DFT results

When monoclinic CrV2O4(O2) in Pc is calculated with r2SCAN+U, the formation energy is -1.87 eV atom⁻¹.
We ran r²SCAN on rhombohedral La2Mg17 intermetallic in R-3m and found that its formation energy is -0.09 eV atom⁻¹.
When cubic rubidium silver palladium fluoride RbAgPdF6 in F-43m is calculated with r2SCAN+rVV10, the formation energy is -1.89 eV atom⁻¹.
When orthorhombic chromium tantalum oxide Cr2TaO6 in Pna21 is calculated with r2SCAN+U+rVV10 fit to orders, mean field, the MFA Curie temperature from a fit to different magnetic orderings is 707 K.
We ran HSE on rhombohedral strontium lead hafnium oxide SrPbHf2O6 in R3 and found that its theoretical bandgap energy is 4.43 eV.
We ran G0W0 with the Bethe-Salpeter equation (from r2SCAN) on antifluorite Na2S in Fm-3m and found that its theoretical optical gap E_opt from G_0W_0 plus the Bethe-Salpeter equation is 4.32 eV, its lowest direct excitonic transition energy from G₀W₀ and the Bethe–Salpeter equation is 4.32 eV and its theoretical exciton binding energy included in the optical gap is 0.46 eV.
When orthorhombic iron palladium selenide FePd2Se2 in Ibam (double counting: fixed, kelvin: 600) is calculated with PBEsol+DMFT at 600 K with a fixed double counting, the minimum of the magnetic-ion character at the VBM and at the CBM (DMFT, 0 if gapless or if the gap is set by a wide band) is 0.0 %.
We ran r²SCAN on cubic PaRh2Ga intermetallic in Fm-3m (remark: the magnetic order is undecided) and found that its magnetization M is 0.10 μB/atom.
When monoclinic nickel tin phosphide Ni3SnP6 in P2/m is calculated with r²SCAN, the magnetization M is 0.00 μB/atom.
When hexagonal barium titanium oxide BaTiO3 in P63/mmc is calculated with r2SCAN+rVV10, the atomic volume is 13.4 Å³/atom. In experiments on BaTiO3 (R3m), the volume is 12.85 Å³/atom (diffraction).
We ran r²SCAN on tetragonal Li2Ca3 intermetallic in I4/mmm and found that its density ρ is 1.28 g/cm³, its cohesive energy (E_coh) is 1.80 eV atom⁻¹ and its N(EF) is 0.63 per eV per atom.
We ran GGA-PBE on orthorhombic thallium cadmium chloride TlCdCl3 in Pnma and found that its atomic volume is 28.3 Å³/atom. Experimentally, TlCdCl3 (Pnma) has a volume of 26.44 Å³/atom (diffraction).